* Cd₃SSe₂ (No. 119), (100) surface plane, 8.6 Å film: HSE06@PBE IP 6.35 eV
* Na2Li2TeSe (R3m), neutral Se vacancy, 24-atom cell: r²SCANh calculated HOMO-LUMO energy gap ΔEHL 1.304 eV
* Li₂ZnCdP₂ (No. 115): r²SCAN+D3(BJ) (remark: doubtful: it includes the strain energy of another functional's geometry) mixing enthalpy with respect to F4̄3m LiZnP and F4̄3m LiCdP 12.03 meV per atom
* HfTi₂N₃ (No. 139), zirconium-on-hafnium substitution, 1 in 5: DFT (PBEsol) lattice constant a 3.064 Å, length of lattice vector c 12.98 Å, mean dopant-site bond length (CN = 6) 2.194 Å, relative change in volume per atom 0.332 %
* alpha-cristobalite germanium(IV) oxide (No. 92): DFT (PBEsol) lattice constant a 4.981 Å, length of lattice vector c 7.185 Å, theoretical density 3.899 g/cm³, mean nearest-neighbor separation 1.753 Å, separation of the closest pair of atoms 1.753 Å [measured: a = 4.99, c = 7.06 Å (α-cristobalite type); GeO2 (α, tetragonal, P42/mnm): density = 6.239 g/cm³ (293 K)]
* Mo₂RuCo (No. 123): DFT (PBEsol) lattice constant a 2.682 Å, length of lattice vector c 7.477 Å
* Pt2Si (P31m), neutral Si vacancy (9-fold site), 27-atom cell, Pt-rich: DFT (PBEsol) formation energy E_f 0.95 eV
* Ta (Im-3m): MS2 calculated band-gap energy 0.00 eV [measured: band gap = 0 eV (a metal, no gap)]
* Rb₂Pd₃Se₄ (No. 70), (010) surface plane, 5.5 Å film: DFT (PBEsol) calculated band-gap energy 0.00 eV
* SnPbGe₂Se₃S (No. 8): GLLB-SC calculated band-gap energy 1.53 eV
* cubic aluminum monophosphide, (110) surface plane, 7.7 Å film: PBEsol+D3(BJ) IP 6.00 eV
* Au₂In₄Ag₃Sn (No. 38): PET-OMAD-S (machine-learned potential) (remark: doubtful: the cell and its end members may not have kept one structure) mixing enthalpy with respect to Fmm2 AuIn₂Sn₂ and Fmm2 AuIn₂Ag₂ 7.742 meV per atom
* Y₃AlN₄ (No. 215), neutral vacancy on the aluminum sublattice, 32-atom cell, from the pure elements: r2SCAN meta-GGA formation energy E_f 7.03 eV
* Si₆C₅Ge (No. 157), phosphorus-on-silicon substitution (site 3 of 3), 1 in 18: r²SCAN+D3(BJ) calculated maximum gap around the Fermi energy 0.963 eV, calculated HOMO-LUMO energy gap ΔEHL 0.000 eV
* Sn₂SiGe₃ (No. 156), neutral germanium antisite on the silicon site, 24-atom cell, from the pure elements: PBE+D3(BJ) (remark: doubtful: it includes the strain energy of another functional's geometry) formation energy E_f -0.19 eV
* Mg (elemental magnesium) (No. 225), (001) surface plane, 15.8 Å film: DFT (PBE) calculated band-gap energy 0.00 eV [measured: bulk Mg (phase not stated): band gap = 0 eV (a metal, no gap)]